* CaTlSeBr (R3m): LDA (VWN) average electron effective mass 1.21 m_e
* PtPdCo2Ni2 (Imm2): r2SCAN average volume per atom 12.3 Å^3/atom
* VCu (Pm3̄m): r2SCAN E_form 0.29 eV atom⁻¹
* ZrSnSSe₃ (P3m1), at 2 GPa: HSE06+D3 average volume per atom 23.8 Å^3/atom
* IrBiTe (Pca2₁): optB88-vdW calculated energy gap 0.49 eV
* beta-Si3N4 (P63/m): N12-SX calculated minimum direct band gap 6.309 eV; vs measured: Si3N4 (c (cubic), Fd-3m): band gap 4.8 eV
* Ga₂S₃ (I4₁md): PET-OMat-S (machine-learned potential) κ_l,avg (300 K) 4.522 W/m-K, lattice contribution to the thermal conductivity normal to the c axis at 300 K 4.534 W/m-K, κ_L along the c axis at 300 K 4.497 W/m-K, direction-averaged lattice contribution to the thermal conductivity at 300 K with every element isotopically pure 4.557 W/m-K
* CaPt₃B (P6̄m2): HSE06 calculated energy gap 0.00 eV
* NbW₂Mo (F4̄3m): PET-OMAD-S (machine-learned potential) bulk modulus K 251 GPa
* Cs2CaMgAs2 (P-4m2): PBEsol Voigt–Reuss–Hill shear modulus 13.95 GPa, Young's modulus E in the Hill approximation 34.71 GPa, elastic constant C11 49.50 GPa, elastic constant C12 12.01 GPa, elastic constant C13 13.47 GPa
* Na₂LiNb₃O₆ (Cm): r2SCAN+D3(BJ)-ATM one-third of the trace of the high-frequency dielectric tensor 7.792, static refractive index n(0) averaged over directions 2.791
* V₂NiSi₂ (P4/mbm): r2SCAN average volume per atom 12.4 Å^3/atom
* CaTlAlS₄ (Cmcm), on the lattice of CaInAlS4: B3LYP calculated minimum direct band gap 2.224 eV
* SnSi₃O₈ (Immm): DD-RSH-CAM+SOC calculated minimum direct band gap 7.664 eV
* TaNb₇ (P4/mmm): GFN1-xTB (tight binding) lowest optical phonon frequency at Γ (imaginary shown as negative) 84.77 cm⁻¹
* SrLa₂AlO (P4/mmm): PBEsol D(E) averaged from about 0.2 eV below to about 0.2 eV above E_F 0.499 states/eV per atom, Voigt–Reuss–Hill shear modulus 39.49 GPa, Young's modulus E in the Hill approximation 97.85 GPa, elastic constant C11 128.0 GPa, elastic constant C12 40.39 GPa, elastic constant C13 30.79 GPa
* Cu2Br3Cl (Pm), on the lattice of Ag2Br3Cl: BEEF-vdW (remark: doubtful: it relaxed to a cell whose proportions differ from the given one's by over 8%) D(E) averaged from about 0.2 eV below to about 0.2 eV above E_F 0.491 states/eV per atom, spin polarization near the Fermi level -8.87 %, max. atomic spin moment m_s 0.411 μB
* Sn8PbSi (I-4): LDA E_form 0.06 eV atom⁻¹
* NiSiGe (F-43m): PET-OMat-S (machine-learned potential) v_L (polycrystal) 5.305 km/s, v_t (polycrystal) 2.220 km/s, elastic Debye temperature θ_D 306.5 K
* AuPdSb (F4̄3m): PBEsol (remark: without LO-TO splitting) maximum zone-center phonon frequency (no LO-TO splitting) 159 cm⁻¹
* TaTiW₈ (P1̄): optB86b-vdW D(E) averaged from about 0.4 eV below to about 0.4 eV above E_F 0.508 states/eV per atom
* Cs₂O (P3̄m1): r2SCAN+rVV10 calculated minimum direct band gap 1.947 eV; vs measured: Cs2O (R-3m): smallest direct gap 2.2 eV (powder, 4.2 K, optical absorption)
* K₂Ba₂AsP (P4̄m2): WC average electron effective mass 0.24 m_e
* Rb3Br2Cl (Cmcm), on the lattice of Cs3Br2Cl: HSE06 calculated minimum direct band gap 5.147 eV
* Sc₂AuO₂ (I4/mmm): PBEsol D(E) averaged from about 0.2 eV below to about 0.2 eV above E_F 0.164 states/eV per atom, Voigt–Reuss–Hill shear modulus 48.14 GPa, Young's modulus E in the Hill approximation 126.5 GPa, elastic constant C11 198.0 GPa, elastic constant C12 110.8 GPa, elastic constant C13 62.97 GPa
* TiNb3 (Immm): LDA D(E) averaged from about 0.2 eV below to about 0.2 eV above E_F 1.471 states/eV per atom, mean Fermi velocity ⟨v_F⟩ 3.723 10⁵ m/s
* SbAl₂B₂As₅ (R3m): PBEsol average volume per atom 20.1 Å^3/atom
* WGeSi (I4mm): r2SCAN D(E) averaged from about 0.2 eV below to about 0.2 eV above E_F 0.103 states/eV per atom
* Tl₂H₂TeSe (P1̄): SevenNet-l3i5+D3(BJ) (machine-learned potential) average volume per atom 27.1 Å^3/atom
* Rb₂AgF₃ (Immm): PET-MAD-S 1.6 (machine-learned potential) lowest optical phonon frequency at Γ (imaginary shown as negative) -57.43 cm⁻¹
* Li3SbTe4 (I-42m): PBEsol calculated energy gap 0.65 eV
* MgZn₂O₃ (I4̄m2): r2SCAN unit-cell parameter a 3.236 Å, cell parameter along the c axis 13.56 Å, theoretical density 4.748 g cm⁻³, mean nearest-neighbor separation 1.970 Å, minimum first-shell distance around Mg 1.962 Å, largest Mg–ligand distance in the first coordination shell 1.962 Å